Computed values

We ran PBE+D3(BJ) on hexagonal ZnO (P6₃/mmc, #194) (remark: doubtful) and found that its mean atomic volume is 14 Å3/atom. In experiments on ZnO (P63mc), the volume is 11.90 Å³/atom (298 K, diffraction).